Net moment: calculated and measured

EuRh2Si2 (I4/mmm)
- calculated, PBE: 1.372 μB/atom
- calculated, r2SCAN: 0 μB/atom
- expt.: 1.4 μB (saturation moment per atom, tetragonal, single crystal, in a saturating field, SQUID magnetisation)

Sr2FeReO6 (I4/m)
- calculated, r2SCAN: 0.3 μB/atom
- expt.: 0.26 μB (saturation moment per atom, double perovskite, 4.2 K, at 5 T)
- expt.: 0.27 μB (saturation moment per atom, double perovskite, 4.2 K)
- expt.: 0.323 μB (saturation moment per atom, polycrystal, 4 K, extraction magnetometry at 30 T)

NaBa2OsO6 (Fm-3m)
- calculated, r2SCAN: 0.1 μB/atom
- calculated, PBEsol: 0 μB/atom
- calculated, PBE: 0.06 μB/atom
- calculated, r2SCAN+rVV10: 0.1 μB/atom
- calculated, HSE06: 0 μB/atom
- expt.: 0.02 μB/atom (in a saturating field, roughly, the net moment of a canted antiferromagnet, at a low temperature, by magnetisation measurements, on a single crystal)

CrSiTe3 (R-3)
- calculated, HSE06: 0.6 μB/atom
- calculated, PBE0: 0.6 μB/atom
- calculated, TASK: 0.6 μB/atom
- calculated, LDA (VWN): 0.6 μB/atom
- calculated, LDA: 0.6 μB/atom
- expt.: 0.56 μB (saturation moment per atom, single crystal, 2 K, vibrating sample magnetometry)
- expt.: 0.6 μB (saturation moment per atom, layered van der Waals honeycomb, single crystal, 2 K, isothermal magnetization)

ErCuAl (P-62m)
- calculated, PBEsol: 0.863 μB/atom
- calculated, r2SCAN: 0.999 μB/atom
- calculated, LDA+U: 1.006 μB/atom
- calculated, TASK: 1.048 μB/atom
- calculated, HSE06: 1.028 μB/atom
- expt.: 2.42 μB (saturation moment per atom, Fe2P type, printed per rare-earth atom)

L12 FePd3
- calculated, LDA: 1.055 μB/atom
- calculated, HSE06: 1.139 μB/atom
- calculated, PBEsol: 1.077 μB/atom
- calculated, r2SCAN: 1.107 μB/atom
- calculated, PBE0: 1.157 μB/atom
- expt.: 1 μB (saturation moment per atom, Cu3Au type, approximate value)
- expt.: 1.09 μB (saturation moment per atom, Cu3Au type, 0 K, ordered state)

pyrochlore Tl2Mn2O7
- calculated, HSE06: 0.545 μB/atom
- calculated, PBE+U: 0.544 μB/atom
- calculated, r2SCAN: 0.545 μB/atom
- calculated, r2SCAN+U: 0.545 μB/atom
- expt.: 0.498 μB (saturation moment per atom, pyrochlore)

quaternary Heusler CrFeCoGe
- calculated, HISS: 1.682 μB/atom
- calculated, r2SCAN: 0.751 μB/atom
- calculated, HSE12s: 1.459 μB/atom
- calculated, LDA: 0.75 μB/atom
- calculated, PBEsol: 0.75 μB/atom
- expt.: 0.75 μB (saturation moment per atom, polycrystal, 5 K, M(H) in a PPMS)
- expt.: 0.7625 μB (saturation moment per atom, polycrystal, 1.8 K, VSM)

MnBi (P63/mmc)
- calculated, rVV10: 1.722 μB/atom
- calculated, WC: 1.748 μB/atom
- calculated, PBEsol: 1.699 μB/atom
- calculated, PBE: 1.73 μB/atom
- calculated, r2SCAN: 1.833 μB/atom
- expt.: 1.92 μB (saturation moment per atom, NiAs type, low-temperature phase)
- expt.: 1.98 μB (saturation moment per atom, NiAs type, annealed above 200 C)

weberite-type Ag2NiInF7
- calculated, r2SCAN+U: 0 μB/atom
- calculated, PBE+U: 0 μB/atom
- calculated, r2SCAN: 0 μB/atom
- expt.: 0.00255 μB (saturation moment per atom, spontaneous moment, extrapolated to 0 K, magnetisation)

åkermanite-type Sr2CoSi2O7
- calculated, PBE+U: 0 μB/atom
- calculated, r2SCAN+U: 0 μB/atom
- calculated, HSE06: 0 μB/atom
- calculated, r2SCAN: 0 μB/atom
- calculated, r2SCANh: 0 μB/atom
- expt.: 0.2917 μB (saturation moment per atom, single crystal, in a saturating field, 2 K, high-field magnetization up to 32 T)

CeAg2Ge2 (I4/mmm)
- calculated, AM05: 0.151 μB/atom
- calculated, r2SCAN: 0.186 μB/atom
- calculated, PBEsol: 0.148 μB/atom
- calculated, LDA (VWN): 0.155 μB/atom
- expt.: 0.32 μB (saturation moment per atom, in a saturating field, along a, 2 K, SQUID magnetisation at 70 kOe along [100])

Th3P4-type U3As4
- calculated, r2SCAN: 0.857 μB/atom
- calculated, r2SCAN+rVV10: 0.857 μB/atom
- calculated, PBE: 0.857 μB/atom
- expt.: 0.733 μB (saturation moment per atom, Th3P4 type)
- expt.: 0.784 μB (saturation moment per atom, Th3P4 type)
- expt.: 0.793 μB/atom (at 4 K, from the magnetisation, on a single crystal)

EuZn2As2 (P-3m1)
- calculated, PBE+D3(BJ)+U: 1.399 μB/atom
- calculated, r2SCAN: 1.398 μB/atom
- calculated, PBEsol: 1.395 μB/atom
- calculated, PBE: 1.395 μB/atom
- expt.: 1.4 μB (saturation moment per atom, trigonal, single crystal, 2 K, VSM magnetization)

C15 ZrZn2 (Fd-3m)
- calculated, PBE0: 0.323 μB/atom
- calculated, HSE06: 0.387 μB/atom
- calculated, r2SCAN: 0.367 μB/atom
- calculated, PBE: 0.293 μB/atom
- calculated, LDA: 0.117 μB/atom
- expt.: 0.0567 μB (saturation moment per atom)
- expt.: 0.05667 μB (saturation moment per atom, quoted from earlier work)
- expt.: 0.04 μB (saturation moment per atom, magnetization measurement)

triple perovskite Ba3CoTa2O9
- calculated, PBEsol: 0.2 μB/atom
- calculated, WC: 0.2 μB/atom
- calculated, r2SCAN: 0.2 μB/atom
- calculated, r2SCAN+U: 0 μB/atom
- calculated, HSE06: 0.2 μB/atom
- expt.: 0.1033 μB (saturation moment per atom, hexagonal (trigonal) triple perovskite, powder, 2.1 K, magnetisation isotherm)